Computed values

Within DFT (LDA), substitutional Sb on the Ge site in ordered NiGe0.25Si0.75 (space group R3) (1 in 4) is found to have a density of states N(E) averaged over approximately E_F ± 0.4 eV of 0.419 states/eV per atom. Within HSE06@PBE, a (110)-cut slab of zirconium silicate (about 9 Å thick, with S for the outermost O) is found to have a calculated energy band gap of 3.42 eV. ε-iron monosilicide (001) (space group P213) (8.8 Å film) was studied in DFT (r2SCAN), where its ⟨d_NN⟩ equals 2.297 Å, its height difference between the highest and lowest nuclei in the film equals 7.624 Å and its shortest interatomic distance d_min equals 2.261 Å. Neutral Si on the Ge site (3-fold site) in SnSi5C4Ge2 (space group P3m1) (36-atom cell) was studied in DFT-PBE, where its average outward movement of the atoms coordinating the defect site equals -0.038 Å and its displacement d_max of the most displaced host atom equals 0.050 Å. Within DFT-PBE, a neutral Cl-on-P antisite in Cs4PCl (space group Pmc21) (24-atom cell) (remark: doubtful: the moment doesn't fit the electron count, so bands are partly filled on this k-mesh) is found to have a M_tot per cell of 1.234 μ_B and a largest local spin magnetic moment μ_spin of 0.021 μ_B. Substitutional S on the P site in cubic aluminum phosphide (1 in 16) was studied in SevenNet-l3i5 (machine-learned potential), where its substitution energy equals -0.59 eV. Within WC, stishovite (silica) (space group P42/mnm) is found to have a calculated largest spacing between adjacent energy levels near the Fermi level of 4.891 eV and a calculated E_LUMO − E_HOMO of 4.891 eV. As measured, it has an optical gap of 8.75 eV (single crystal, 290 K, optical absorption threshold). CoCu2 (110) (space group Fm-3m) (5.9 Å film) was studied in DFT-PBEsol (remark: doubtful: it includes the strain energy of another functional's geometry), where its surface energy σ equals 1.85 J/m^2. HfC (space group I4/mmm) was studied in DFT-PBE, where its density of states N(E) averaged over approximately E_F ± 0.4 eV equals 0.147 states/eV per atom. Mn substituting for W in WMoSi4 (space group P4/mmm) (1 in 4) was studied in DFT-PBE, where its substitution energy equals 0.40 eV. Al2CS (11-20) (space group R3m) (13.8 Å film) was studied in DFT (LDA), where its IP equals 4.77 eV. The (100) surface of HfO2 (space group P42/nmc) (8.9 Å film) was studied in HSE06@PBE, where its calculated energy band gap equals 4.89 eV. Measurements on bulk HfO2 (phase not stated) find a band gap of 5.8 eV.